Crystal; Symmetry; Case; experiment; Method; Remark; Result
K2TiFCl4; P4/mmm; -; -; DFT-r2SCAN; -; formation energy -2.41 eV per atom
orthorhombic PtCo5TaTi; Pmm2; -; -; EAM (force field); without LO-TO splitting; highest optical phonon frequency at Γ 312 1/cm
rhombohedral Fe3Pt2Co3; R-3m; -; -; EAM (force field); -; volume per atom 11.6 Å³ per atom
tetragonal PdCo2Si2; P4/mbm; -; -; DFT-r2SCAN; -; formation energy -0.43 eV per atom
C10O10Re2; C2/c; -; -; r2SCAN+rVV10; doubtful; conduction-band effective mass 2.16 m0
hexagonal indium selenide bromide (InSeBr); P6_3mc; -; -; rev-vdW-DF2; doubtful: the cell is unstable against strain in DFT; "isotropic shear modulus μ (Hill approximation) 8.59 GPa; isotropic Young's modulus in the Voigt–Reuss–Hill (VRH) scheme 23.01 GPa; elastic constant C11 54.57 GPa; elastic constant C12 36.67 GPa; elastic constant C13 10.15 GPa; elastic constant C33 24.15 GPa"
monoclinic FeKSe2; C2/c; -; -; DFT-HSE06; doubtful: the k-points may have missed a band edge, or a crossing of bands; theoretical band gap Eg 2.03 eV
C14H4S12; P-1; -; -; M06-HF; -; theoretical Eg (direct) 7.112 eV
hexagonal boron iodide (BI3); P6_3/m; at 2 GPa; BI3 (P63/m) at ambient pressure: volume = 38.48 Å³/atom (diffraction); rev-vdW-DF2; -; volume per atom 32.6 Å³ per atom
monoclinic CdZnSe4; P2_1/c; -; -; DFT-r2SCAN; -; volume per atom 22.8 Å³ per atom
ZrP2O6H2; P-3m1; +1.6% biaxial strain in the (0001) plane, other dimensions held; -; DFT (LDA); -; theoretical Eg (direct) 4.075 eV
monoclinic AuRuBa4; C2/m; -; -; DFT-HSE06; -; theoretical band gap Eg 0.00 eV
monoclinic Pt2Mo2NbSi6; Cm; -; -; DFT-r2SCAN; -; avg. NN distance at the Si site (12 neighbors) 2.780 Å
joséite-B (Bi4Te2S); -; on the lattice of Sb4Te2S; -; rVV10; -; compression modulus 53 GPa
tetragonal BiPd9Fe2; I4/mmm; at 2.5 GPa; -; DFT-PBEsol; not the ground state; relative change in volume ΔV/V0 -1.321 %
monoclinic AlScY6N8; P2/m; -; -; DFT-r2SCAN; -; volume per atom 13.5 Å³ per atom
trigonal Sn3S4Te2; P3m1; +2% biaxial strain in the (0001) plane; -; rev-vdW-DF2; -; "DOS near EF (about ±0.2 eV) 0.312 states/eV per atom; strain energy per atom 6.161 meV/atom; mean in-plane stress (negative in compression) 1.804 GPa"
tetragonal SnMnNa2S4; I-4; -; -; vdW-DF-cx; -; net magnetization 0.00 μB per atom
rhombohedral TaLaSn2O6; R-3; -; -; AM05; -; conduction-band effective mass 0.46 m0
CaCdZnSi2; I-4m2; -; -; HISS; -; volume per atom 19.9 Å³ per atom
tetragonal Sn2CrO6; P4_2/mnm; -2.4% uniaxial strain along [110], other dimensions held; -; DFT-PBEsol; -; "DOS near EF (about ±0.4 eV) 0.251 states/eV per atom; spin polarization near the Fermi level 99.97 %; largest on-site spin moment 1.975 μB; strain energy per atom 9.480 meV/atom; stress along the uniaxial loading direction (positive for tension) -11.05 GPa"
tetragonal Zn2Ag5Mg; I4/mmm; -; -; DFT-PBEsol; doubtful: the k-mesh, or the interpolation on it, may be too coarse; DOS near EF (about ±0.2 eV) 0.299 states/eV per atom
tetragonal Ag5V2; I4/mmm; -; -; MACE-MPA-0 (machine-learned potential); doubtful: it relaxed to a cell whose proportions differ from the given one's by over 8%; compression modulus 88 GPa
hexagonal Ga2Pu; P6/mmm; -; -; SevenNet-l3i5 (machine-learned potential); -; volume per atom 20.7 Å³ per atom